DFT results

| Crystal | Space group | Case | lab value | Theory | Calculated max. energy gap near E_F [eV] | Calculated gap between the highest occupied and lowest unoccupied levels [eV] |
|---|---|---|---|---|---|---|
| ZnCd₂Se₃ | P31m, trigonal | Te at the Se position (next to 3 Cd and 1 Zn), 1-in-18 replacement | undoped ZnCd2Se3 (alloy, P63mc): band gap = 1.99 eV (295 K, photoluminescence) | GGA-PBEsol | 0.560 | 0.560 |